Computed values

We ran DFT-PBEsol on Cu2C2N2SeS in P3m1 (2 + 2 superlattice) and found that its formation enthalpy is 0.22 eV per atom. We ran hybrid DFT (HSE06) on Y<sub>2</sub>AuMg in Fm-3m (remark: doubtful: it includes the strain energy of another functional's geometry) and found that its formation enthalpy is -0.47 eV per atom. When CdZnS<sub>2</sub> in R3m is calculated with DFT (r2SCAN), the harmonic average of the effective mass of holes over crystal directions is 0.409 m0. We ran DFT-PBEsol on CrRu2ZnGa in Pmmn (2 + 2 superlattice) and found that its volume per atom is 13.1 Å³ per atom. When Cd<sub>3</sub>Hg<sub>3</sub>S<sub>4</sub>Se<sub>2</sub> in P1 (1 + 1 superlattice) is calculated with r2SCAN+rVV10, the computed E<sub>gap</sub> is 0.31 eV. We ran DFT (LDA) on a freestanding sheet of CdBr<sub>2</sub> and found that its electron affinity χ is 4.01 eV. When Pt₆FeCr in P4/mmm, No. 123 (1/1 superlattice) is calculated with PET-OMat-S (machine-learned potential), the formation enthalpy is -0.23 eV per atom. We ran rev-vdW-DF2+SOC on SmOBr in P4/nmm (remark: doubtful: the average over energy may be far from the value at the Fermi level itself, and can even change the other way) and found that its mean density of states in a window of roughly ±0.4 eV centred on E<sub>F</sub> is 1.963 states/eV per atom. We ran DFT-PBEsol on Cr<sub>3</sub>Fe<sub>3</sub>N<sub>2</sub> in P312 (2 + 2 superlattice) and found that its magnetic moment per atom is 0.71 μB per atom. We ran vdW-DF on Na<sub>2</sub>SrCaSb<sub>2</sub> in P-4m2 (2 + 2 superlattice) (remark: doubtful: it includes the strain energy of another functional's geometry) and found that its formation enthalpy is -0.89 eV per atom. When Co2Zn2SnGe in Amm2 (1 + 1 superlattice) is calculated with DFT-PBEsol, the volume per atom is 15.4 Å³ per atom. We ran r2SCAN+D3(BJ) on a sheet of Co2AsTe2 (two layers, turned 180°, Te over Co) and found that its cell parameter a is 3.591 Å, its average nearest-neighbor distance is 2.451 Å, its vertical height h between the lowest and highest atoms is 14.08 Å and its spacing d between monolayer centers in the bilayer is 8.775 Å. We ran HISS on CaLaCu<sub>2</sub>Si<sub>4</sub> in Amm2 and found that its mean density of states in a window of roughly ±0.4 eV centred on E<sub>F</sub> is 0.221 states/eV per atom. We ran DFT-PBEsol on PtAuAg2 in P-3m1 (3 + 3 superlattice) and found that its mean density of states in a window of roughly ±0.4 eV centred on E<sub>F</sub> is 0.359 states/eV per atom. When SrMg<sub>2</sub>Cu in Cmcm is calculated with PET-MAD-S 1.6 (machine-learned potential), the B<sub>0</sub> is 32 GPa. When CoTeS in Pmn21 is calculated with BEEF-vdW, the magnetic moment per atom is 0.33 μB per atom. We ran PBEsol+SOC on GdInO<sub>3</sub> in P-3m1 (2 + 2 superlattice) and found that its conduction-band effective mass is 0.31 m0. When Ti<sub>4</sub>CoCuAl<sub>4</sub> in P4mm (2 + 2 superlattice) is calculated with hybrid DFT (HSE06), the mean density of states in a window of roughly ±0.4 eV centred on E<sub>F</sub> is 0.442 states/eV per atom. We ran PET-OMat-S (machine-learned potential) on Ru<sub>2</sub>Ni<sub>4</sub>Al<sub>2</sub>C in P4/mmm and found that its B<sub>0</sub> is 191 GPa. When SrCaGe<sub>2</sub>N<sub>2</sub> in P2<sub>1</sub>/m (2 + 2 superlattice) is calculated with vdW-DF3-opt1, the volume per atom is 16.9 Å³ per atom. When TaVPd in P4mm (1 + 1 superlattice) is calculated with revTPSS, the reflectivity at 589 nm is 58.36 %, the extinction coefficient k at 589 nm is 3.658, the index of refraction at 193 nm is 1.204 and the extinction coefficient k at 193 nm is 2.547. When LaYMgAl in P4mm is calculated with PET-OMat-S (machine-learned potential), the formation enthalpy is -0.26 eV per atom. We ran SOGGA on CuAgIn<sub>2</sub>Te<sub>4</sub> in Pm (2 + 2 superlattice) (remark: doubtful: it includes the strain energy of another functional's geometry) and found that its formation enthalpy is -0.12 eV per atom. When hexagonal FeGe in P6/mmm is calculated with DFT (r2SCAN) (remark: doubtful), the volume per atom is 14.8 Å³ per atom. As measured, FeGe (P213) has a volume of 12.89 Å³/atom (diffraction).